Calculations on In3P2As (No. 156) with GGA-PBE yield a formation energy from the elements of -0.23 eV atom⁻¹.

With MACE-MPA-0 (machine-learned potential), we obtain for hexagonal GeO2 a volume of 14.4 Å³/atom. As measured, it has a volume of 13.53 Å³/atom (diffraction).

Calculations on CoAg (No. 187) with GGA-PBEsol (remark: doubtful) yield a net magnetic moment μ of 0.85 Bohr magnetons per atom.

Calculations on Ta2W3 (No. 12) with GGA-PBE (remark: without LO-TO splitting) yield a highest phonon wavenumber at q = 0 (without LO–TO splitting) of 195 cm^-1.